DFT results

crystal & symmetry & case & experiment & functional & remark & average volume per atom [Å^3/atom] \\
\hline
VPd$_7$ & I4/mmm & +2% equibiaxial strain in (110) & - & PET-MAD-S 1.6 (machine-learned potential) & - & 15.0 \\
Sc2S3 & Fddd & -0.8% uniaxial strain along [001] & - & SevenNet-l3i5 (machine-learned potential) & - & 21.4 \\
Mo$_6$InSi & P4/mmm & - & - & DFT-r2SCAN & - & 15.7 \\
C22Cl14 & C2/m & - & - & rVV10 & - & 17.5 \\
W$_4$Nb$_5$ & P$\bar{3}$m1 & - & - & DFT-HSE06 & - & 16.8 \\
Ir$_7$Pt & Fmm2 & +1.5% uniaxial deformation along [001] & - & PET-OMAD-S (machine-learned potential) & - & 14.3 \\
1T-PdSe$_2$ & P$\bar{3}$m1 & - & PdSe2 (Pbca): volume = 21.20 Å³/atom (diffraction) & WC & - & 19.8 \\
ScWF$_6$ & Fm$\bar{3}$m & - & - & DFT-r2SCAN & - & 16.7 \\
Mn$_3$Cu & Pmmn & - & - & MACE-MPA-0 (machine-learned potential) & - & 11.9 \\
HfFe2Al & Pm-3m & - & - & PET-OMat-S (machine-learned potential) & - & 13.7 \\
AuCu3-type USn$_3$ & - & - & volume = 24.38 Å³/atom (diffraction) & PBEsol+U & not the ground state & 23.4 \\
C$_7$H$_6$N$_2$ & P2$_1$ & - & volume = 9.55 Å³/atom (110 K, diffraction) & r2SCAN+D3(BJ) & - & 9.2 \\
C$_4$H$_4$N$_2$O$_3$ & P$\bar{1}$ & at 1.5 GPa & C4H4N2O3 (P-1) at ambient pressure: volume = 9.08 Å³/atom (150 K, diffraction) & HSE06+D3 & - & 8.3 \\
rhombohedral BiFeO$_3$ & R3c & - & volume = 12.36 Å³/atom (296 K, diffraction) & DFT-PBEsol & - & 12.1 \\
COSe & R3m & at 2 GPa & - & rev-vdW-DF2 & - & 19.3 \\
Sn2BiSbTe5 & P1 & P1 order with 67% unlike pairs & - & DFT-PBEsol & - & 33.0 \\
β-acetonitrile (C$_2$H$_3$N) & - & at 2 GPa & C2H3N (Cmc21) at ambient pressure: volume = 10.74 Å³/atom (206 K, diffraction) & HSE06+D3 & - & 8.8 \\
SrCrMoO$_6$ & Cm & - & - & DFT-PBEsol & - & 16.6 \\
Co$_7$Ag & P$\bar{6}$m2 & +2.4% uniaxial deformation along [11$\bar{2}$0] & - & MACE-MPA-0 (machine-learned potential) & - & 11.9 \\
La5As4Bi & I4/mmm & -1% uniaxial strain along [110] & - & SevenNet-0 (machine-learned potential) & - & 30.9 \\
R-Nb$_2$O$_5$ & - & - & volume = 14.64 Å³/atom (diffraction) & DFT-r2SCAN & - & 14.0 \\
La$_2$Rh$_4$CuBi$_3$ & P$\bar{4}$m2 & - & - & DFT-HSE06 & - & 21.7 \\
HfZn$_3$AlGa$_2$ & C2/m & 67% unlike-species pairs, C2/m ordering & - & DFT-PBEsol & - & 17.5 \\
C$_6$H$_{14}$Fe$_2$N$_4$O$_4$Te$_2$ & P$\bar{1}$ & - & - & PET-OMat-S+D3(BJ) (machine-learned potential) & - & 12.0 \\